First-principles data

hybrid DFT (HSE06) run on Sc6SiGe2Se3 (C2/m) finished: volume per atom = 21 Å³/atom
DFT (LDA) run on La2CdCuSi2 (P-6m2) finished: volume per atom = 22 Å³/atom
DFT-PBEsol run on Y3ScO (Pm-3m) finished: D(E) averaged from about 0.4 eV below to about 0.4 eV above EF = 1.125 states/eV per atom
DFT (r2SCAN) run on VGeP (P4/nmm) (remark: without LO-TO splitting) finished: highest-frequency Γ mode without LO–TO splitting = 409 cm-1
B3PW91 run on MnSe (Cmc21) finished: computed VBM–CBM gap = 3.6 eV [measured: MnSe (NaCl type, Fm-3m): band gap = 2.5 eV]
DFT (r2SCAN) run on TiRh2Ge2 (I4/mmm) finished: a-axis lattice constant = 3.947 Å, unit-cell edge length c = 10.19 Å, calculated density = 8.344 g/cm3, average nearest-neighbour interatomic distance = 2.510 Å, shortest Ti–neighbor distance in the first coordination shell = 3.029 Å, maximum first-shell bond length around titanium = 3.223 Å
hybrid DFT (HSE06) run on Sn6SiO8 (F-43m), under 5 GPa pressure finished: volume per atom = 17 Å³/atom [measured: Sn6SiO8 (P63mc) at ambient pressure: volume = 18.77 Å³/atom (diffraction)]
HSE06+BSE run on ZnSiN2 (R-3m), under uniaxial strain of +1% in the [11-20] direction finished: refractive index at 589 nm including excitonic effects = 2.531 [measured: ZnSiN2 (Pna21): refractive index = 2.205 (film, at 676.4 nm, along c, TE max guided mode, assumed to be n_z)]
HSE12s run on La3Rh2In3 (P-62m) finished: D(E) averaged from about 0.2 eV below to about 0.2 eV above EF = 0.588 states/eV per atom
DFT (r2SCAN) run on Rh2AlSi2 (P-3m1), fixed Ni2AlSi2 cell (remark: without LO-TO splitting) finished: highest-frequency Γ mode without LO–TO splitting = 508 cm-1
r2SCAN+D4 run on Na3Ba2CaP2Sb (Amm2) finished: volume per atom = 28 Å³/atom
hybrid DFT (HSE06) run on La3C (R-3m) finished: D(E) averaged from about 0.2 eV below to about 0.2 eV above EF = 0.908 states/eV per atom, mean magnitude of the group velocity on the Fermi surface = 2.809 10⁵ m/s
DFT-PBEsol run on ReCoGe (P63/mmc) finished: volume per atom = 13 Å³/atom
PET-OMat-S (machine-learned potential) run on Y2Mn3NiGe4 (C222) finished: incompressibility = 99 GPa
PET-MAD-S 1.6 (machine-learned potential) run on Sc2TaNbGe2 (P-4m2) (remark: doubtful: the cell is unstable against strain in DFT) finished: C11 = 104.1 GPa, C12 = 137.7 GPa, C13 = 47.42 GPa, C33 = 190.9 GPa, C44 = 49.04 GPa
vdW-DF2 run on Sc3GaAl2N6 (P-3m1) finished: conduction-band effective mass = 0.50 m0